{"compound": "tetragonal ZrHf2Si2", "space_group": "P4/mbm", "method": "DFT-r2SCAN", "spin polarisation of the current, negative for the minority spin [%]": 0.00, "lowest plasma frequency of any direction [eV]": 3.50, "highest plasma frequency of any direction [eV]": 4.10, "resistivity times mean free path [10⁻¹⁶ Ω m²]": 13.8, "resistivity times mean free path, along the best axis [10⁻¹⁶ Ω m²]": 11.3, "resistivity times mean free path, along the worst axis [10⁻¹⁶ Ω m²]": 15.6}
{"compound": "rhombohedral Sr6ScAlB6O18", "space_group": "R-3", "method": "r2SCANh, of the electrons alone, at long wavelengths", "birefringence": 0.016, "refractive index": 1.729}
{"compound": "tetragonal CrTbO4", "space_group": "I4_1/a", "method": "r2SCAN+U", "remark": "4f moments left out; the magnetic order is undecided", "net magnetic moment [μB per atom]": 0.00}
{"compound": "orthorhombic Sc6SbSe4", "space_group": "Cmcm", "method": "DFT-r2SCAN", "bulk modulus [GPa]": 78}
{"compound": "CrB4", "space_group": "Pnnm", "lab value": "density = 4.25 g/cm³ (orthorhombic)", "method": "DFT-r2SCAN", "density [g/cm³]": 4.33, "energy above competing phases [meV/atom]": -59, "cohesive energy [eV/atom]": 5.90, "states at Fermi level [per eV per atom]": 0.07}
{"compound": "monoclinic Zn3Se2S", "space_group": "Cc", "method": "DFT-HSE06", "calculated least direct gap [eV]": 2.68}
{"compound": "rhombohedral La4Ba3O9", "space_group": "R3", "method": "r2SCAN, of the electrons alone, at long wavelengths", "birefringence": 0.013, "refractive index": 1.991}
{"compound": "triclinic BiMnO5As", "space_group": "P-1", "method": "r2SCAN+U", "density [g/cm³]": 6.25, "energy above competing phases [meV/atom]": -29}
{"compound": "orthorhombic PdCuO2", "space_group": "Pmmm", "method": "DFT-r2SCAN", "formation energy [eV per atom]": -0.66}
{"compound": "orthorhombic InS", "lab value": "smallest direct gap = 2.58 eV (orthorhombic, single crystal, 10 K, optical absorption)", "method": "DFT-HSE06", "calculated least direct gap [eV]": 2.45}
{"compound": "alpha-FeF3", "system": "gap: HSE06, wavelength: 589, thickness: 500", "method": "r2SCAN+rVV10 with independent particles and HSE06's gap, at 589 nm", "refractive index at 589 nm, if that lies below the direct gap": 1.65, "birefringence at 589 nm, if that lies below the direct gap": 0.021}
{"compound": "AgCuAl2S4", "space_group": "I-4", "system": "(312) surface", "method": "r2SCAN+rVV10", "surface energy [J/m²]": 0.83}
{"compound": "monoclinic NaTe2IO8", "space_group": "C2/c", "method": "DFT-r2SCAN", "net magnetic moment [μB per atom]": 0.00}
{"compound": "tetragonal GaZn2NaTe4", "space_group": "I-42m", "system": "temperature: 300", "method": "Boltzmann equation in PBEsol", "mean lattice thermal conductivity at 300 K by the Boltzmann equation in PBEsol [W/(m K)]": 1.18, "lattice thermal conductivity in its worst direction at 300 K by the Boltzmann equation in PBEsol [W/(m K)]": 0.95, "ratio of the best direction's lattice thermal conductivity to the worst's at 300 K by the Boltzmann equation in PBEsol": 1.36, "mean width of the phonons, as a share of their frequency, at 300 K by the Boltzmann equation in PBEsol [%]": 2.74, "share of the lattice thermal conductivity that is tunnelling between modes at 300 K by the Boltzmann equation in PBEsol [%]": 8.19}
{"compound": "MgGa2SiN4", "space_group": "I-42m", "method": "Boltzmann equation in r2SCAN", "share of the lattice thermal conductivity that is tunnelling between modes at 300 K by the Boltzmann equation in r2SCAN [%]": 0.16, "ratio of the best direction's lattice thermal conductivity to the worst's at 300 K by the Boltzmann equation in r2SCAN": 1.10, "lattice thermal conductivity in its worst direction at 300 K by the Boltzmann equation in r2SCAN [W/(m K)]": 80.96, "mean width of the phonons, as a share of their frequency, in r2SCAN at 300 K [%]": 0.4, "mean lattice thermal conductivity at 300 K by the Boltzmann equation in r2SCAN [W/(m K)]": 86.31}
{"compound": "Rh4SnSb", "space_group": "Pmn21", "method": "DFT-r2SCAN", "net magnetic moment [μB per atom]": 0.00}
{"compound": "tetragonal Al2GeS", "space_group": "I-42d", "method": "r2SCAN+rVV10", "shear modulus [GPa]": 38, "Young's modulus [GPa]": 96}
{"compound": "monoclinic RbPO3", "space_group": "P2_1/c", "method": "r2SCAN+rVV10", "net magnetic moment [μB per atom]": 0.00}
{"compound": "hexagonal InMg2N", "space_group": "P6_3/mmc", "method": "Boltzmann equation in the hybrid HSE06", "share of the lattice thermal conductivity that is tunnelling between modes in HSE06 at 300 K [%]": 1.00, "mean width of the phonons, as a share of their frequency, in HSE06 at 300 K [%]": 3.8}
{"compound": "tetragonal Ti6C2O", "space_group": "P4_2/mnm", "method": "DFT-r2SCAN", "formation energy [eV per atom]": -1.18}
{"compound": "tetragonal ThGeSe", "space_group": "I4/mmm", "method": "DFT-r2SCAN", "volume [Å³ per atom]": 24.3}
{"compound": "cubic BeRh", "space_group": "Pm-3m", "method": "DFT-r2SCAN", "resistivity at 300 K of a square wire 8 nm wide in r2SCAN, with any correction for spin-orbit coupling [μΩ cm]": 12.2, "Drude lifetime of the electrons at 300 K in r2SCAN, with any correction for spin-orbit coupling [fs]": 10.4, "phonon-limited resistivity at 77 K by Ziman's formula in r2SCAN, with any correction for spin-orbit coupling [μΩ cm]": 0.72, "plasma energy in r2SCAN, with any correction for spin-orbit coupling [eV]": 8.81, "rise of the phonon-limited resistivity with temperature at 300 K [% per K]": 0.395, "ratio of the highest to the lowest resistivity by direction in r2SCAN, with any correction for spin-orbit coupling": 1.00}
{"compound": "NiAs-type MgSe", "space_group": "P6_3/mmc", "lab value": "MgSe (zinc blende, F-43m): band gap = 4.05 eV (300 K)", "method": "r2SCAN+rVV10", "calculated least direct gap [eV]": 3.30}
{"compound": "Suzuki-type MgNa6Br8", "method": "DFT-HSE06", "highest vibration at Γ, without the longitudinal shift, in HSE06 [cm⁻¹]": 238, "strength of the strongest infrared line in HSE06 [km/mol per formula unit]": 714, "strength per volume of all the infrared lines in HSE06 [km/mol per Å³]": 4.37, "share of the strongest infrared line in the strength of all, in HSE06 [%]": 39, "frequency of the strongest infrared line in HSE06 [cm⁻¹]": 132}
{"compound": "triclinic Ti3La2CaSr2O12", "space_group": "P1", "system": "(1-12) facet", "method": "DFT-r2SCAN", "surface energy [J/m²]": 1.07}
{"compound": "tetragonal SnGaAgSe4", "space_group": "I-4", "method": "r2SCAN+rVV10", "lattice thermal conductivity in its best direction at 300 K by the Boltzmann equation in r2SCAN [W/(m K)]": 2.23}
{"compound": "orthorhombic YSe5", "space_group": "Cmcm", "system": "(010) facet", "method": "r2SCAN+D4", "surface energy [J/m²]": 0.15}
{"compound": "perovskite ScNdO3", "system": "(100) facet", "method": "DFT-r2SCAN", "surface energy [J/m²]": 1.36}
{"compound": "CuZn2AlS4", "space_group": "I-4", "method": "DFT-r2SCAN", "bulk modulus [GPa]": 83}
{"compound": "orthorhombic CuLaBaTe3", "space_group": "Pnma", "method": "HSE06, with r2SCAN's spin-orbit correction", "calculated band gap in the photodiode [eV]": 1.19}
{"compound": "rhombohedral Ba2N", "space_group": "R-3m", "system": "(01-18) facet", "method": "r2SCAN+rVV10", "remark": "perhaps lowered by a distortion", "surface energy [J/m²]": 0.46}
{"compound": "triclinic Na6Cu9P8O32", "space_group": "P-1", "method": "r2SCAN+U", "highest vibration at Γ, without the longitudinal shift [cm⁻¹]": 1137, "share of the strongest infrared line in the strength of all [%]": 12, "strength of the strongest infrared line [km/mol per formula unit]": 4057, "strength per volume of all the infrared lines [km/mol per Å³]": 53.60, "frequency of the strongest infrared line [cm⁻¹]": 1026}